DFT results

Task: estimate the hybrid DFT (HSE06) result for chalcopyrite CuGaS2 in I-42d.
Answer: volume 19.0 Å3/atom
Experimentally, it has a volume of 18.75 Å³/atom (diffraction).

Q: What does r2SCAN+SOC give for InGa3P2Sb2 in P3m1 (+3% biaxial strain in the (0001) plane)?
A: The DOS near EF (about ±0.2 eV) is 0.030 states/eV per atom, the ΔE vs. the undeformed cell is 19.48 meV/atom and the average in-plane stress (σxx + σyy)/2 (tensile > 0) is 3.808 GPa.

Task: estimate the DFT-PBEsol result for Al1 B2 Ga1 P4 in Amm2 (remark: doubtful).
Answer: average high-frequency dielectric constant 10.77 and zero-frequency electronic refractive index (directional average) 3.282

Task: estimate the DFT (LDA) result for B1 V1 in Cmcm (on the lattice of TiB).
Answer: DOS near EF (about ±0.2 eV) 0.379 states/eV per atom and Fermi-surface average of vF 3.434 10⁵ m/s

Q: What does DFT (LDA) give for TiCu2Al in F-43m?
A: The DOS near EF (about ±0.2 eV) is 0.587 states/eV per atom and the Fermi-surface average of vF is 3.275 10⁵ m/s.

Q: What does MS0 give for BaCuO4 in P-1 (remark: doubtful)?
A: The conduction-band effective mass is 2.04 m_0.

Task: estimate the DFT (r2SCAN) result for Ag1 Y1 Zn1 in P-6m2.
Answer: D_calc 6.880 g/cm³, mean NN distance 2.803 angstrom, a 4.543 angstrom, c 3.540 angstrom and average distance from the Zn site to its 3 nearest neighbors 2.623 angstrom

Task: estimate the DFT-PBEsol result for Ga1 Hf1 Mo1 in I4mm.
Answer: DOS near EF (about ±0.2 eV) 0.975 states/eV per atom, Fermi-surface average of vF 2.444 10⁵ m/s, Hill shear modulus 70.32 GPa, E_VRH 184.8 GPa, elastic stiffness coefficient c11 246.3 GPa and elastic stiffness coefficient c12 141.1 GPa

Q: What does SevenNet-0 (machine-learned potential) give for Bi1 Cs2 F6 in P-3m1?
A: The B0 is 16 GPa.

Task: estimate the PET-OMat-S (machine-learned potential) result for Ni4MnCu3 in Fmm2.
Answer: elastic-constant Debye temperature TD 414.0 K

Q: What does DFT (r2SCAN) give for In1 Sc1 Se3 in P21/m?
A: The volume is 28.0 Å3/atom.

Task: estimate the PBEsol+D3 result for F1 K1 O4 S1 Zn1 in C2/c.
Answer: volume 12.7 Å3/atom

Q: What does HISS give for Rh2CuSi2 in P4/mbm?
A: The DOS near EF (about ±0.2 eV) is 0.148 states/eV per atom.

Q: What does optB88-vdW give for Cu1 Ga1 Ir1 Pd1 in F-43m (at 2.5 GPa) (remark: without LO-TO splitting)?
A: The highest optical phonon frequency at Γ is 214 cm^-1.

Task: estimate the DFT-PBEsol result for Ag1 Cu1 Se4 Tl2 in I-42m.
Answer: calculated band gap 0.00 eV

Task: estimate the DFT-PBEsol result for Hf3 P4 Rh4 Ti1 in P-43m (on the lattice of Hf3TiRh4As4) (remark: without LO-TO splitting).
Answer: highest optical phonon frequency at Γ 282 cm^-1

Q: What does DFT (LDA) give for Sn2In2STe4 in P-3m1 (remark: without LO-TO splitting)?
A: The highest optical phonon frequency at Γ is 182 cm^-1.

Q: What does DFT (r2SCAN) give for Ba5 S1 Se4 in Immm (+0.8% uniaxial strain along [010])?
A: The volume is 36.2 Å3/atom.

Task: estimate the DFT (r2SCAN) result for IrPtCuAl in F-43m.
Answer: volume 13.4 Å3/atom

Task: estimate the DFT (r2SCAN) result for As2 Cu1 Mn2 O8 in P-1 (on the lattice of CuZn2As2O8) (remark: without LO-TO splitting).
Answer: highest optical phonon frequency at Γ 858 cm^-1

Q: What does GW (G0W0@HSE06) give for InPS3Se in P1 (-3% uniaxial strain along [001])?
A: The calculated minimum direct band gap is 3.921 eV.

Task: estimate the r2SCAN+D3(BJ) result for In1 S3 Si1 in C2/m.
Answer: hole eff. mass (directional harmonic avg.) 1.169 m_0, Hill shear modulus 16.62 GPa, E_VRH 41.50 GPa, frequency of the highest optical mode at Γ in the computed cell 614.0 cm^-1 and Voigt-Reuss-Hill Poisson ratio ν_VRH 0.248

Task: estimate the DFT-PBEsol result for Hf5 Ru3 in P4/mmm.
Answer: volume 17.6 Å3/atom

Task: estimate the DFT-PBEsol result for H2 K2 S1 Se1 in Pm.
Answer: E_form -0.74 eV per atom

Q: What does DFT-PBEsol give for Al5 As6 Ga1 in Pmm2 (remark: without LO-TO splitting)?
A: The highest optical phonon frequency at Γ is 378 cm^-1.

Q: What does hybrid DFT (HSE06) give for Sr2CuSn3 in Cm (remark: without LO-TO splitting)?
A: The highest optical phonon frequency at Γ is 158 cm^-1.

Task: estimate the DFT (LDA) result for PbGe2Te3 in Cm (-2% biaxial strain in the (001) plane).
Answer: volume 27.4 Å3/atom

Task: estimate the MACE-MPA-0 (machine-learned potential) result for Sr2NiCuSb2 in P-6m2 (-2.4% biaxial strain in the (0001) plane).
Answer: ΔE vs. the undeformed cell 12.44 meV/atom and average in-plane stress (σxx + σyy)/2 (tensile > 0) -3.329 GPa

Q: What does DFT-PBEsol give for Al1 Ga1 N2 Sc6 in Fm-3m?
A: The E_form is -1.21 eV per atom.

Q: What does PET-MAD-S 1.6 (machine-learned potential) give for NaIF2 in P63/mmc?
A: The E_form is -1.94 eV per atom.

Q: What does PET-MAD-S 1.6 (machine-learned potential) give for C4 Si1 Ti1 W2 in P3m1 (+2% biaxial strain in the (0001) plane) (remark: without LO-TO splitting)?
A: The highest optical phonon frequency at Γ is 760 cm^-1.

Q: What does hybrid DFT (HSE06) give for Ba1 C2 Fe2 in I4/mmm (-1.5% biaxial strain in the (001) plane)?
A: The volume is 13.3 Å3/atom.